Computed values

Task: estimate the PET-OMAD-S (machine-learned potential) result for RbInI4O12 in C2 (-0.5% biaxial strain in the (001) plane).
Answer: cell volume per atom 16.8 Å3/atom

Task: estimate the PBEsol result for Rb2LaInO4 in P2/m.
Answer: cell volume per atom 17.3 Å3/atom

When CdPo (F-43m) is measured, the volume is 37.01 Å³/atom (diffraction).
Q: What does PBEsol+SOC give for cadmium polonide in F-43m, #216?
A: The cell volume per atom is 38.1 Å3/atom.

Q: What does PBE+U give for Ag2FeV3O10 in Pm, #6?
A: The cell volume per atom is 14.0 Å3/atom.

Task: estimate the r2SCAN result for Cs2TiBr4I2 in Immm, #71.
Answer: cell volume per atom 38.3 Å3/atom

As measured, NbSe2 (P-6m2) has a volume of 22.24 Å³/atom (diffraction).
Q: What does GFN1-xTB (tight binding) give for NbSe2 in P63mc?
A: The cell volume per atom is 17.6 Å3/atom.

When NbPt2 (Immm) is measured, the volume is 15.60 Å³/atom (diffraction).
Task: estimate the HSE06 result for NbPt2 in Immm, #71.
Answer: cell volume per atom 15.6 Å3/atom

Q: What does SevenNet-0 (machine-learned potential) give for TiFeCoSi in P42/mmc, #131?
A: The cell volume per atom is 11.6 Å3/atom.

Task: estimate the HSE06 result for Cs2Hg2Te3 in C2/m, #12.
Answer: cell volume per atom 43.5 Å3/atom

Task: estimate the PET-OMAD-S (machine-learned potential) result for Cu2HgSnS4 in I-42m (at 2 GPa).
Answer: cell volume per atom 20.3 Å3/atom

Experiment gives C8H19AlCl2N2 (P21) a volume of 9.81 Å³/atom (100 K, diffraction).
Q: What does r2SCAN+D3(BJ) give for C8H19AlCl2N2 in P21, #4 (remark: doubtful: the cell isn't fully relaxed)?
A: The cell volume per atom is 9.4 Å3/atom.

When PuS (Fm-3m) is measured, the volume is 21.27 Å³/atom (diffraction).
Q: What does SevenNet-l3i5 (machine-learned potential) give for CsCl-type plutonium monosulfide?
A: The cell volume per atom is 21.7 Å3/atom.

Q: What does SevenNet-l3i5 (machine-learned potential) give for Cd2Zr3O8 in C2/m?
A: The cell volume per atom is 14.8 Å3/atom.

Task: estimate the r2SCAN+rVV10 result for TiNiAgAl in F-43m, #216.
Answer: cell volume per atom 14.2 Å3/atom

Task: estimate the r2SCAN+rVV10 result for BaLi4Bi2 in R-3m.
Answer: cell volume per atom 26.0 Å3/atom

In the lab, C2H8FN4O4P (Cc) at ambient pressure shows a volume of 9.40 Å³/atom (120 K, diffraction).
Q: What does rVV10 give for C2H8FN4O4P in Cc, #9 (at 3 GPa)?
A: The cell volume per atom is 8.3 Å3/atom.

Q: What does PBEsol give for PbSnMgTe3 in Imm2, #44 (+2% biaxial strain in the (100) plane)?
A: The cell volume per atom is 31.1 Å3/atom.

Task: estimate the SevenNet-l3i5 (machine-learned potential) result for Co4Ni4N in I4/mmm, #139 (+3.6% uniaxial strain along [001]).
Answer: cell volume per atom 10.5 Å3/atom

Task: estimate the r2SCAN result for Pb4S3 in R-3m, #166.
Answer: cell volume per atom 27.4 Å3/atom

Task: estimate the PBEsol result for BaMgAu in P-62m, #189.
Answer: cell volume per atom 28.0 Å3/atom

Task: estimate the r2SCAN result for Al5Ga2P6As in R3m, #160 (at 4 GPa).
Answer: cell volume per atom 19.9 Å3/atom

Q: What does BEEF-vdW give for Mg8Cu5AuGe2 in C2/m, #12 (at 4 GPa)?
A: The cell volume per atom is 16.2 Å3/atom.

Task: estimate the PET-OMat-S (machine-learned potential) result for Ag2CdSnSe2Te2 in Fmm2.
Answer: cell volume per atom 31.9 Å3/atom

Q: What does MACE-MPA-0 (machine-learned potential) give for SrB2PbO6 in R-3, #148 (+1.5% biaxial strain in the (0001) plane)?
A: The cell volume per atom is 13.3 Å3/atom.